With GGA-PBEsol, we obtain for In3P2As [P3m1] a lowest q = 0 optical phonon frequency ν_opt (minus sign if imaginary) of 41.68 cm-1.

With PET-OMat-S (machine-learned potential), we obtain for TiNbO4 [Cmmm] a lowest q = 0 optical phonon frequency ν_opt (minus sign if imaginary) of 73.84 cm-1.

Calculations on CaTiO3 [Pm-3m] (on the lattice of SrTiO3) with GGA-PBEsol yield a lowest q = 0 optical phonon frequency ν_opt (minus sign if imaginary) of -163.0 cm-1, a mean high-frequency relative permittivity of 6.413, an isotropically averaged refractive index n(λ → ∞) of 2.532 and a Δn (ne − no) of 0.000. In the lab, unstrained CaTiO3 (perovskite, Pnma) shows an electronic permittivity of 6.3. In the lab, unstrained CaTiO3 (perovskite, orthorhombic, Pnma) shows a refractive index of 2.4 (at 589 nm, mean index) and a size of the birefringence of 0.002 (single crystal, at 589 nm).

With PET-MAD-S 1.6 (machine-learned potential), we obtain for PdPtGe [Amm2] a lowest q = 0 optical phonon frequency ν_opt (minus sign if imaginary) of 40.21 cm-1.

With GGA-PBEsol, we obtain for VF2 [P42/mnm] (+0.5% biaxial strain in the (001) plane) a lowest q = 0 optical phonon frequency ν_opt (minus sign if imaginary) of 44.33 cm-1.

With bond-order (force field), we obtain for CdZnTe2 [P3m1] (+0.75% uniaxial strain along [11-20]) a lowest q = 0 optical phonon frequency ν_opt (minus sign if imaginary) of 61.99 cm-1.

With GGA-PBEsol, we obtain for a sheet of As2Te3 (-0.8% biaxial strain in its plane) a lowest q = 0 optical phonon frequency ν_opt (minus sign if imaginary) of 38.07 cm-1.

Calculations on In3GaAsBi3 [Pmm2] with PET-OMat-S (machine-learned potential) yield a lowest q = 0 optical phonon frequency ν_opt (minus sign if imaginary) of 21.31 cm-1.

Calculations on zinc-blende InAs [F-43m] (+2.25% biaxial strain in the (110) plane, other dimensions held) with SevenNet-l3i5 (machine-learned potential) yield a lowest q = 0 optical phonon frequency ν_opt (minus sign if imaginary) of 188.2 cm-1.

Calculations on ordered Sc0.8In0.2N [I4/mmm] with PET-MAD-S 1.6+D3(BJ) (machine-learned potential) yield a lowest q = 0 optical phonon frequency ν_opt (minus sign if imaginary) of 119.7 cm-1.

With MACE-MPA-0 (machine-learned potential), we obtain for ZrPtSi [Pnma] (-1.5% biaxial strain in the (001) plane) a lowest q = 0 optical phonon frequency ν_opt (minus sign if imaginary) of 85.40 cm-1.

With GGA-PBEsol, we obtain for ScPb2TaO6 [Amm2] ([001] axis strained uniaxially by -1%) a lowest q = 0 optical phonon frequency ν_opt (minus sign if imaginary) of 42.23 cm-1.

With PBE+D3(BJ), we obtain for ScNbSe4 [P-6m2] a lowest q = 0 optical phonon frequency ν_opt (minus sign if imaginary) of 17.04 cm-1.

With EAM (force field), we obtain for CoPt2Cu [P-6m2] a lowest q = 0 optical phonon frequency ν_opt (minus sign if imaginary) of 48.28 cm-1.

With PET-OMat-S (machine-learned potential), we obtain for AlB2-type YB2 [P6/mmm] a lowest q = 0 optical phonon frequency ν_opt (minus sign if imaginary) of 338.4 cm-1.

With PW91, we obtain for 2H-Si ([1-100] axis strained uniaxially by +0.5%) a lowest q = 0 optical phonon frequency ν_opt (minus sign if imaginary) of 103.5 cm-1.

With r2SCAN meta-GGA, we obtain for wurtzite CdS [P63mc] (+4.5% shear strain between [11-20] and [0001]) a lowest q = 0 optical phonon frequency ν_opt (minus sign if imaginary) of 42.31 cm-1.

Calculations on WO3 [P4/nmm] with GGA-PBE yield a lowest q = 0 optical phonon frequency ν_opt (minus sign if imaginary) of -161.9 cm-1.

With DFT-LDA, we obtain for chalcopyrite ZnSiAs2 [I-42d] a lowest q = 0 optical phonon frequency ν_opt (minus sign if imaginary) of 74.48 cm-1.

Calculations on GaAlAsSb [R3m] with PET-MAD-S 1.6 (machine-learned potential) yield a lowest q = 0 optical phonon frequency ν_opt (minus sign if imaginary) of 60.27 cm-1.

With PET-OMat-S (machine-learned potential), we obtain for ordered Ge0.5Si0.5O2 [P21] ((001) in-plane biaxial strain of -1.5%) a lowest q = 0 optical phonon frequency ν_opt (minus sign if imaginary) of 77.34 cm-1.

With GGA-PBE, we obtain for LuTaO4 [P-4m2] a lowest q = 0 optical phonon frequency ν_opt (minus sign if imaginary) of -163.9 cm-1, a mean high-frequency relative permittivity of 5.854, an isotropically averaged refractive index n(λ → ∞) of 2.420 and a Δn (ne − no) of -0.282. In experiments on LuTaO4 (M'-type fergusonite, P2/a, P2/c), the electronic permittivity is 4.18 (ceramic, 300 K, infrared reflectivity fit).

With r2SCAN meta-GGA, we obtain for ordered Ga0.75Al0.25As [Amm2] a lowest q = 0 optical phonon frequency ν_opt (minus sign if imaginary) of 63.07 cm-1.

Calculations on TiTaNbCo9 [P4mm] with PET-OMat-S (machine-learned potential) yield a lowest q = 0 optical phonon frequency ν_opt (minus sign if imaginary) of 104.3 cm-1.

Calculations on CdAl2SnO6 [P-3m1] (under biaxial strain of +1.5% in the (0001) plane, other dimensions fixed) with r²SCAN+D3(BJ) yield a lowest q = 0 optical phonon frequency ν_opt (minus sign if imaginary) of 42.85 cm-1.

With r2SCAN meta-GGA, we obtain for SnHfO4 [Cmmm] a lowest q = 0 optical phonon frequency ν_opt (minus sign if imaginary) of 122.9 cm-1.

Calculations on Ag2PbAsI [P3m1] ((0001) in-plane biaxial strain of -1.5%) with MACE-MPA-0 (machine-learned potential) yield a lowest q = 0 optical phonon frequency ν_opt (minus sign if imaginary) of 29.40 cm-1.

Calculations on Ca2TiSnO6 [I4/m] with MACE-MPA-0 (machine-learned potential) yield a lowest q = 0 optical phonon frequency ν_opt (minus sign if imaginary) of -143.9 cm-1.

With CHGNet 0.3.0 (machine-learned potential), we obtain for InGa2N3 [I-4m2] ((001) in-plane biaxial strain of -2%) a lowest q = 0 optical phonon frequency ν_opt (minus sign if imaginary) of 104.2 cm-1.

Calculations on ordered K0.5Rb0.5Au [Fm-3m] ((001) in-plane biaxial strain of -0.8%) with PBEsol+D3 yield a lowest q = 0 optical phonon frequency ν_opt (minus sign if imaginary) of 54.21 cm-1.

With GGA-PBE, we obtain for ScAl3O6 [P-3m1] a lowest q = 0 optical phonon frequency ν_opt (minus sign if imaginary) of 137.4 cm-1 and a mean high-frequency relative permittivity of 3.682.

With PET-OMAD-S (machine-learned potential), we obtain for fluorite-type CoSi2 [Fm-3m] (+1% uniaxial strain along [111], other dimensions held) a lowest q = 0 optical phonon frequency ν_opt (minus sign if imaginary) of 320.1 cm-1.